Simulation summary

CaH2 (Fm-3m), started as Pa-3 / SevenNet-0 (machine-learned potential) / volume per atom 13.2 Å³ per atom [observed: CaH2 (Pnma): volume = 11.98 Å³/atom (diffraction)]
BaLaNO (Pca21) / PBEsol / effective mass of electrons 0.42 mₑ
TaIr (P4/nmm, #129) / HSEsol / calculated band-gap energy 0.00 eV
indium (In) (I4/mmm, #139), +3% uniaxial deformation along [001] / PBEsol / electronic DOS in a window of about ±0.2 eV centered on the Fermi energy 0.421 states/eV per atom / Fermi-surface average of v_F 15.73 10⁵ m/s
Cd5SSeTe3 (R3m, #160), R3m ordered phase, 21% dissimilar pairs / SevenNet-l3i5 (machine-learned potential) / volume per atom 32.9 Å³ per atom
Cu2Ni2TeO6 (C2/m, #12) / r2SCAN / magnetic moment per atom 0.35 Bohr magnetons per atom
Sr2Cr3As2O2 (I4/mmm, #139), ferromagnetic configuration / PBEsol / magnetic moment per atom 0.78 Bohr magnetons per atom
lithium tetracyanoborate (LiBC4N4) (P-43m, #215) / AM05 / effective mass of electrons 3.45 mₑ
Y4C3 (I-43d, #220) / PET-OMat-S (machine-learned potential) / formation energy per atom -0.30 eV atom⁻¹
carbon dioxide (CO2) (Pa-3, #205), -1.5% uniaxial deformation along [110] / rev-vdW-DF2 / volume per atom 14.1 Å³ per atom [observed: unstrained CO2 (Pa-3): volume = 14.82 Å³/atom (150 K, diffraction)]
Li2CrBr4 (C2/m, #12), (010) plane strained biaxially by +1.6% / r2SCAN / magnetic moment per atom 0.00 Bohr magnetons per atom
MgAl2SnO6 (P-3m1), at 6 GPa / SCAN+rVV10 / volume per atom 10.4 Å³ per atom